First-principles data

Q: What does SCAN+rVV10 give for a neutral O vacancy (VO) (3-fold site) in monoclinic ordered Rb0.5K0.5IO3 [No. 6] (calculated in a cell of 30 atoms)?
A: The theoretical largest energy gap near the Fermi level is 2.330 eV and the theoretical energy gap between occupied and unoccupied states is 2.330 eV.

Q: What does DFT (PBEsol) give for a neutral H interstitial in Pb3CdSnS5 [Cm] (30-atom cell)?
A: The theoretical largest energy gap near the Fermi level is 0.303 eV and the theoretical energy gap between occupied and unoccupied states is 0.000 eV.

Task: estimate the DD-PBE0 result for MgZnSn2As4 [I-4].
Answer: theoretical largest energy gap near the Fermi level 0.608 eV and theoretical energy gap between occupied and unoccupied states 0.608 eV

Q: What does HSE06 hybrid DFT give for Cu substituting for Cd (site 3 of 3) in Cd3Ga2HfO8 [P1] (1 in 6)?
A: The theoretical largest energy gap near the Fermi level is 2.607 eV, the theoretical energy gap between occupied and unoccupied states is 2.607 eV, the net μ_spin per cell is 1 Bohr magnetons and the largest on-site spin moment is 0.771 Bohr magnetons.

Q: What does N12-SX give for a neutral S vacancy (site 4 of 6) in CdZn5S6 [Cm] (48-atom cell) (remark: doubtful: the step to a band edge, which was taken from another method's bands, may not hold here)?
A: The theoretical largest energy gap near the Fermi level is 3.425 eV and the theoretical energy gap between occupied and unoccupied states is 3.425 eV.

Task: estimate the B3LYP result for Ge substituting for W in scheelite-type BaWO4 [I41/a] (25% Ge).
Answer: theoretical largest energy gap near the Fermi level 4.114 eV, theoretical energy gap between occupied and unoccupied states 2.048 eV, net μ_spin per cell 2 Bohr magnetons and largest on-site spin moment 0.592 Bohr magnetons

Task: estimate the HSE06 hybrid DFT result for Ni substituting for Ti in SrTiO3 [Imma] (1 in 6).
Answer: theoretical largest energy gap near the Fermi level 1.986 eV and theoretical energy gap between occupied and unoccupied states 1.986 eV
Measurements on undoped SrTiO3 (Pm-3m) find a band gap of 3.2 eV (bulk).

Q: What does r2SCAN meta-GGA give for O incorporated on the F sublattice (OF) (next to 8 F, 1 La, 1 Na and 2 Sr) in trigonal F6LaNaSr [No. 143] (8.33% O-doped)?
A: The theoretical largest energy gap near the Fermi level is 3.900 eV and the theoretical energy gap between occupied and unoccupied states is 1.963 eV.

Task: estimate the DFT-LDA result for rhombohedral HgTe6Zn5 [No. 146].
Answer: theoretical largest energy gap near the Fermi level 0.653 eV and theoretical energy gap between occupied and unoccupied states 0.653 eV

Task: estimate the HSE06 hybrid DFT result for stannite Cu2CdSnSe4 [I-42m] (remark: doubtful).
Answer: theoretical largest energy gap near the Fermi level 0.620 eV
Experimentally, it has a band gap of 0.96 eV.

Q: What does CAM-B3LYP give for tetragonal InN7Sc6 [No. 139]?
A: The theoretical largest energy gap near the Fermi level is 3.959 eV and the theoretical energy gap between occupied and unoccupied states is 3.959 eV.

Q: What does DSH give for a neutral H vacancy in Cs3CoH6 [Fm-3m] (30-atom cell)?
A: The theoretical largest energy gap near the Fermi level is 4.015 eV, the theoretical energy gap between occupied and unoccupied states is 4.015 eV, the net μ_spin per cell is 1 Bohr magnetons and the largest on-site spin moment is 1.018 Bohr magnetons.

Task: estimate the r2SCAN meta-GGA result for S incorporated on the P sublattice (SP) in orthorhombic ordered In0.75Al0.25P0.5Sb0.5 [No. 38] (12.5% S-doped).
Answer: theoretical largest energy gap near the Fermi level 0.228 eV and theoretical energy gap between occupied and unoccupied states 0.000 eV

Task: estimate the evGW0@PBEsol result for Ge substituting for Si in chalcopyrite ZnSiAs2 [I-42d] (1 in 8).
Answer: theoretical largest energy gap near the Fermi level 1.179 eV and theoretical energy gap between occupied and unoccupied states 1.179 eV
Experiment gives undoped ZnSiAs2 (chalcopyrite, I-42d) a band gap of 1.7 eV (300 K, direct).

Q: What does HSE06 hybrid DFT give for Te incorporated on the Se sublattice (TeSe) (site 1 of 5) in monoclinic Cd4Mg2SSe5 [No. 6] (site fraction 1/10)?
A: The theoretical largest energy gap near the Fermi level is 2.065 eV and the theoretical energy gap between occupied and unoccupied states is 2.065 eV.

Task: estimate the r2SCAN+rVV10 result for orthorhombic ordered Mg0.25Cd0.75S0.5Se0.5 [No. 42].
Answer: theoretical largest energy gap near the Fermi level 1.729 eV and theoretical energy gap between occupied and unoccupied states 1.729 eV